We ran PET-OMat-S (machine-learned potential) on B4Mn2Ti (No. 71) and found that its volume per atom is 8 Å³/atom.
We ran r²SCAN on calcite-type BInO3 (uniaxial strain ε = +2% along [1-100]) and found that its volume per atom is 11 Å³/atom. Experiment gives unstrained BInO3 (R-3c) a volume of 10.36 Å³/atom (296 K, diffraction).